DFT results

compound, space group, case, measured, method, remark, mean atomic volume [Å³ per atom]
Ga3 Mn4 Nb1, I4/mmm, -, -, r²SCAN, -, 14.6
Co2 Ga3 Ni1, P4/mmm, -, -, SevenNet-0 (machine-learned potential), doubtful: it relaxed to a cell whose proportions differ from the given one's by over 8%, 12.1
Fe1 Ni1 Pd2, P4/mmm, +1% isotropic strain within the (001) plane, -, EAM (force field), -, 13.3
Cs3 F6 Rh1, R-3, -, -, GGA-PBEsol, -, 21.0
Hf1 O6 Sr1 Ti2, P4/mmm, 2 GPa, -, MACE-MPA-0 (machine-learned potential), -, 11.7
C6H12N2O8, P-1, at 2 GPa, "C6H12N2O8 (P-1) at ambient pressure: volume 8.99 Å³/atom (120 K, diffraction)", r²SCAN+D3(BJ), -, 7.8
stannite Cu2HgGeS4, I-42m, -1% biaxial strain in the (100) plane, unstrained Cu2HgGeS4 (I-42m): volume 19.84 Å³/atom (diffraction), HSE12+SOC, -, 19.9
Mo3 Se6 Te2 Ti1, Imm2, -, -, r²SCAN+D3(BJ), -, 22.0
Co10 Nb1 W1, P312, 4.5 GPa, -, optPBE-vdW, -, 11.5
In1 Ni1 Sn1, P4mm, 4 GPa, -, GGA-PBEsol, -, 18.0
CoNiCu, P3m1, -, -, r²SCAN, -, 11.0
Ta1 V8, I4/mmm, -0.75% isotropic strain within the (001) plane, -, GGA-PBEsol, -, 13.5